Computed values

compound & space group & system & theory & remark & result & experiment \\
\hline
Al$_{2}$Ga$_{4}$SbPAs$_{4}$ & C2 & (001)-plane biaxial strain: +2% & DFT-LDA & - & directionally averaged hole effective mass (harmonic mean) 0.070 m0 & - \\
SiGe & Pmma & +1% biaxial strain in the (001) plane & DFT (PBE) & - & lowest zone-center optical phonon frequency (negative if imaginary) 97.67 cm⁻¹ & - \\
AlY$_{3}$O$_{6}$ & Cm & sheared by +1.5% between the [100] and [010] axes & DFT (PBE) & - & theoretical minimum vertical band gap 3.349 eV & - \\
4H-SiC & P6$_{3}$mc & +2.4% (0001) biaxial strain, out-of-plane dimension fixed & DFT (PBE) & without LO-TO splitting & highest optical phonon frequency at Γ 867 cm⁻¹ & unstrained SiC (3C (zinc blende), F-43m): highest zone-centre phonon 797.5 cm⁻¹ (292 K, FTIR reflectance) \\
ordered In$_{0.25}$Ga$_{0.75}$As & P3m1 & - & GFN1-xTB (tight binding) & - & C$_{44}$ 19.48 GPa; polycrystalline Poisson's ratio ν (Hill average) 0.315; Vickers hardness H$_{V}$ from an empirical formula 3.817 GPa; polycrystalline longitudinal sound velocity 4.191 km s⁻¹; transverse elastic wave velocity in the polycrystal 2.179 km s⁻¹; Θ$_{D}$ (elastic) 250.6 K & - \\
TaW3Se6Te2 & Pm & - & PW91 & doubtful: it includes the strain energy of another functional's geometry & enthalpy of formation -0.5 eV per atom & - \\
ordered In$_{0.5}$Ga$_{0.5}$As$_{0.5}$Sb$_{0.5}$ & Ima2 & - & r2SCAN meta-GGA & - & cell volume per atom 29 Å³/atom & - \\
ordered Sn$_{0.5}$Ge$_{0.5}$Te & R3m & (0001)-plane biaxial strain: +1% & DFT (PBEsol) & - & cell volume per atom 29 Å³/atom & - \\
WNb & Cmmm & - & r2SCAN meta-GGA & - & lowest zone-center optical phonon frequency (negative if imaginary) 168.9 cm⁻¹ & - \\
Si$_{2}$GeO$_{6}$ & C2 & (001)-plane biaxial strain: -2% & DFT (PBE) & - & electron band mass 0.52 m0 & - \\
ordered Ga$_{0.5}$Al$_{0.5}$As & Cm & +2% (001) biaxial strain, out-of-plane dimension fixed & r2SCAN meta-GGA & - & theoretical minimum vertical band gap 1.080 eV & - \\
VNiAg$_{2}$F$_{7}$ & Imma & - & r2SCAN meta-GGA & - & magnetic moment per atom 0.0 μ_B/atom & - \\
HfTi2Ni3Sn3 & Imm2 & - & vdW-DF2 & - & theoretical minimum vertical band gap 0.671 eV & - \\
Zr$_{2}$Rb$_{2}$O$_{5}$ & P4/mmm & - & DFT (PBEsol) & - & arithmetic mean of the Voigt and Reuss shear moduli 40.38 GPa; Young's modulus (Voigt–Reuss–Hill average) 105.4 GPa; C$_{11}$ 169.3 GPa; C$_{12}$ 128.1 GPa; C$_{13}$ 46.50 GPa & - \\
Al$_{2}$ScYN$_{4}$ & R-3m & - & DFT (PBEsol) & - & electron band mass 0.33 m0 & - \\
ordered Si$_{0.5}$Ge$_{0.25}$Sn$_{0.25}$ & P-4m2 & (001)-plane biaxial strain: +0.75% & DFT-LDA & - & strain energy per atom 0.990 meV/atom; mean in-plane stress σ$_{∥}$ (positive = tensile) 0.900 GPa & - \\
GaAlBP3 & C2221 & - & DFT (PBEsol) & - & electron band mass 0.34 m0 & - \\
ordered InP$_{0.375}$As$_{0.625}$ & R3m & - & PET-MAD-S 1.6+D3(BJ) (machine-learned potential) & - & bulk modulus 61 GPa & - \\
Cu$_{2}$SnCdO$_{4}$ & Imm2 & - & DFT (PBEsol) & not the ground state & D$_{calc}$ 5.699 g cm⁻³; mean nearest-neighbour distance 1.987 Å; a-axis lattice constant 5.455 Å; lattice parameter b 5.508 Å; c 8.188 Å; Cu-site bond length averaged over the 4 nearest neighbours 1.932 Å & - \\
Ge$_{2}$SiN$_{4}$ & P2$_{1}$/m & (001)-plane biaxial strain: +1% & DFT-LDA & - & directionally averaged hole effective mass (harmonic mean) 1.253 m0; strain energy per atom 2.701 meV/atom; mean in-plane stress σ$_{∥}$ (positive = tensile) 3.878 GPa & - \\
ordered W$_{0.5}$Mo$_{0.5}$N & P-3m1 & (10-10)-plane biaxial strain: -1% & DFT (PBEsol) & - & c 5.639 Å; D$_{calc}$ 13.07 g cm⁻³; mean nearest-neighbour distance 2.155 Å; minimum first-shell distance around Mo 2.160 Å; longest Mo–X distance (X = first-shell neighbor) 2.164 Å; lattice strain perpendicular to the (10-10) planes 0.844 % & - \\
GeBi$_{4}$Te$_{7}$ & P-3m1 & (0001)-plane biaxial strain: -3% & DFT (PBE) & - & theoretical minimum vertical band gap 0.647 eV & unstrained GeBi4Te7 (layered, alternating Bi2Te3 quintuple and GeBi2Te4 septuple layers, PbBi4Te7 type, P-3m1): band gap 0.17 eV (single crystal, 23 K, ARPES) \\
elpasolite ScKCs$_{2}$Cl$_{6}$ & Fm-3m & - & DFT (PBEsol) & - & D$_{calc}$ 2.952 g cm⁻³; mean nearest-neighbour distance 2.788 Å; a-axis lattice constant 10.82 Å; Sc-site bond length averaged over the 6 nearest neighbours 2.468 Å & a = 10.88 Å (elpasolite (cubic K2NaAlF6 type), powder X-ray diffraction) \\
Al$_{2}$NP & R3m & (0001)-plane biaxial strain: -1.2% & TPSS & - & strain energy per atom 3.123 meV/atom; mean in-plane stress σ$_{∥}$ (positive = tensile) -2.633 GPa & - \\
Mo$_{2}$VSi$_{6}$ & Fmmm & (100)-plane biaxial strain: +1.5% & MACE-MPA-0 (machine-learned potential) & - & strain energy per atom 9.846 meV/atom; mean in-plane stress σ$_{∥}$ (positive = tensile) 7.710 GPa & - \\
Sn$_{4}$CuAu$_{2}$Co & P2/m & +1.5% [001] uniaxial strain, lateral dimensions fixed & r2SCAN meta-GGA & - & theoretical bandgap 0.0 eV & - \\
ordered Ba$_{0.75}$Sr$_{0.25}$SnO$_{3}$ & Pmm2 & - & DFT (PBEsol) & - & a-axis lattice constant 5.803 Å; lattice parameter b 8.188 Å; c 5.828 Å; D$_{calc}$ 6.994 g cm⁻³; mean nearest-neighbour distance 2.185 Å; minimum first-shell distance around Sr 2.603 Å & - \\
Ga$_{2}$AlN$_{3}$ & Cc & uniaxially strained by -1% along [100] & TASK & - & directionally averaged hole effective mass (harmonic mean) 0.579 m0 & - \\
Al$_{10}$CoMo & R-3 & uniaxially strained by -1.5% along [1-100] & DFT-LDA & - & electronic density of states near the Fermi level (within about 0.4 eV) 0.455 states/eV per atom; strain energy per atom 1.037 meV/atom; applied uniaxial stress (σ > 0 for tension) -1.692 GPa & - \\
HfVWC2 & R3m & - & DFT-LDA & - & electronic density of states near the Fermi level (within about 0.2 eV) 0.320 states/eV per atom & - \\
Ni$_{2}$FeMn & Cmmm & - & PET-OMat-S (machine-learned potential) & - & arithmetic mean of the Voigt and Reuss shear moduli 55.49 GPa; Young's modulus (Voigt–Reuss–Hill average) 139.6 GPa; polycrystalline Poisson's ratio ν (Hill average) 0.258; polycrystalline longitudinal sound velocity 4.552 km s⁻¹; transverse elastic wave velocity in the polycrystal 2.601 km s⁻¹; Θ$_{D}$ (elastic) 380.7 K & - \\
ordered W$_{0.5}$Mo$_{0.5}$SeTe & P-6m2 & - & rev-vdW-DF2 & - & cell volume per atom 23 Å³/atom & - \\